DFT results

C₆H₁₈CoHgN₄S₅Sb₂ [P-1] by r2SCAN+rVV10 => volume 11.6 A^3/atom; vs experimental value: volume = 11.86 Å³/atom (296 K, diffraction)